Computed values

* TiCuAu (P6/mmm): r2SCAN meta-GGA theoretical band gap 0.0 eV
* LaY4ScO9 (Cm): HSE06 hybrid DFT theoretical band gap 5.3 eV
* GaBNSb (P3m1), at 4.5 GPa: DFT-LDA theoretical band gap 0.0 eV
* ordered Cd0.5Hg0.25Zn0.25S (Pm): r2SCAN meta-GGA theoretical band gap 1.2 eV
* Ag2InCl5 (Cmcm): HSE06 hybrid DFT theoretical band gap 2.5 eV
* CIP (Pmmn): HSE06+D3 theoretical band gap 3.6 eV
* cubic Laves phase ZrCo2, (001)-plane biaxial strain: +1.5%, cell clamped out of plane: GGA-PBEsol theoretical band gap 0.0 eV
* La3LuSc2O9 (P3m1), -3% biaxial strain in the (0001) plane: HSE06 hybrid DFT theoretical band gap 4.6 eV
* YLuBi2 (P4/mmm): GGA-PBEsol theoretical band gap 0.0 eV
* In6S7 (P21/m), +0.75% biaxial strain in the (001) plane: BLYP theoretical band gap 0.4 eV [experimental value: unstrained In6S7 (P21/m): band gap 0.75 eV (intrinsic dark conductivity)]
* Sc4C3 (I-43d), (001) biaxial strain, ε = +1.5%: HSE06 hybrid DFT theoretical band gap 1.1 eV
* SnGe2SSe5 (Cm), (001) biaxial strain, ε = +2.4%: rev-vdW-DF2 theoretical band gap 0.0 eV
* B11 TiAu, (110) biaxial strain, ε = +3%: AM05 theoretical band gap 0.0 eV
* Ni6N (P-31m): DFT-LDA theoretical band gap 0.0 eV
* In3Ag2Co2Sb3 (P3m1), pressurized to 4 GPa: PBEsol+DMFT theoretical band gap 0.0 eV
* La4MgIn3 (R-3m): DFT-LDA theoretical band gap 0.0 eV
* RhCoRu2Ni2 (Cm), pressurized to 16 GPa: HSE06 hybrid DFT (remark: doubtful: the cell isn't fully relaxed) theoretical band gap 0.0 eV
* Pd12AuSn3 (P4/mmm): HSE06 hybrid DFT theoretical band gap 0.0 eV
* Ba2CaMgCd2Sb2As2 (Cm): DFT-LDA theoretical band gap 0.4 eV
* TaNb2SiC4 (P3m1), ordering with P3m1 symmetry, 20% of pairs unlike: HSE06 hybrid DFT theoretical band gap 0.0 eV
* TaCu (P2_1/m), fixed TaRh cell: AM05 theoretical band gap 0.0 eV
* Au3Ni4Si (P4/mmm), pressurized to 9 GPa: PBEsol+SOC theoretical band gap 0.0 eV
* ordered Mg0.4Cd0.6S0.6Se0.4 (Imm2), [001] axis strained uniaxially by -0.5%: HSE06 hybrid DFT theoretical band gap 2.4 eV
* InGa3Al2N6 (C222), (001) biaxial strain, ε = -2%: evGW0@PBEsol theoretical band gap 3.1 eV